Simulation summary

MnN2Se2 (space group No. 164); GGA-PBEsol; theoretical band gap: 0.00 eV
Ta2W3Al2 (space group R-3m); SCAN; density of states within about 0.2 eV of the Fermi level: 0.586 states/eV per atom
FeNi5 (space group No. 65); GGA-PBEsol; magnetic moment: 0.96 μB/atom
TaW7 (space group No. 123); GGA-PBEsol; formation energy: -0.06 eV/atom
C4H10 (space group P21/c), -2.4% biaxial strain in the (001) plane; HSE06+D3; theoretical smallest direct gap: 8.537 eV
Ge3SnSe2Te2 (space group No. 99); MS0; electron effective mass: 0.19 m_e
BaSrAgAs (space group F-43m); AM05 (remark: without LO-TO splitting); highest zone-center phonon: 112 cm-1
Au2Cu3NiSn2 (space group No. 38); r2SCAN meta-GGA; lattice constant a: 4.262 Å; lattice constant b: 5.746 Å; lattice constant c: 10.24 Å; density: 11.66 g/cm³; mean distance to the nearest neighbour: 2.625 Å
VCu (space group No. 123); MN12-SX; density of states within about 0.2 eV of the Fermi level: 0.680 states/eV per atom; mean Fermi velocity: 6.048 10⁵ m/s
UPdSn (space group P6/mmm); HISS; density of states within about 0.2 eV of the Fermi level: 0.425 states/eV per atom
MnFe2SiGe (space group No. 6); PET-OMat-S (machine-learned potential); volume: 12.8 Å³/atom
La4Y2Ge3Se3 (space group C2/m); r2SCAN meta-GGA; density: 5.768 g/cm³; mean distance to the nearest neighbour: 2.995 Å; lattice constant a: 7.483 Å; lattice constant b: 12.93 Å; lattice constant c: 7.511 Å; β of the conventional cell: 109.7 °
CoPt2Cu3 (space group No. 47); DFT-LDA; density of states within about 0.2 eV of the Fermi level: 0.730 states/eV per atom; spin polarisation near the Fermi level: -43.62 %; shear modulus (Hill average): 84.63 GPa; Young's modulus (Hill average): 226.6 GPa; largest spin moment on one atom: 1.762 μB; orbital moment of the most magnetic element: 0.013 μB
Cd4MnS4Se (space group No. 82), AFM, alternating (001) planes; r2SCAN meta-GGA; density: 4.668 g/cm³; mean distance to the nearest neighbour: 2.496 Å
Na2BiFeO4 (space group P2/m); CAM-B3LYP; theoretical band gap: 4.80 eV
Ga7P2As3Sb2 (space group R3m); PET-MAD-S 1.6+D3(BJ) (machine-learned potential); bulk modulus: 64 GPa
PdCu4 (space group No. 71); GGA-PBEsol; formation energy: -0.05 eV/atom
Cs2CeI6 (space group No. 164); HSE06 hybrid DFT; density: 4.357 g/cm³; mean distance to the nearest neighbour: 3.246 Å; lattice constant a: 8.491 Å; lattice constant c: 7.125 Å; mean distance from the I site to its first shell of neighbours: 2.993 Å
Hg2ZnS2Se (space group No. 107); rSCAN; density of states within about 0.2 eV of the Fermi level: 0.271 states/eV per atom
MgZr4Co5 (space group P4/mmm); DFT-LDA (remark: doubtful); density of states within about 0.2 eV of the Fermi level: 0.929 states/eV per atom; largest spin moment on one atom: 0.000 μB
SnTiBr6 (space group C2/m); r2SCAN+D3(BJ); formation energy: -1.31 eV/atom
Pb2Hg3SSe4 (space group No. 160); r2SCAN meta-GGA; formation energy: -0.38 eV/atom
NaBiS2 (space group No. 141); HSE06@PBE; theoretical band gap: 1.20 eV [experiment: NaBiS2 (alloy, Fm-3m): band gap = 1.4 eV (nanostructure, optical absorption)]
RbPtO6I (space group No. 163); r2SCAN meta-GGA (remark: doubtful); hole mass (harmonic mean over directions): 5.942 m_e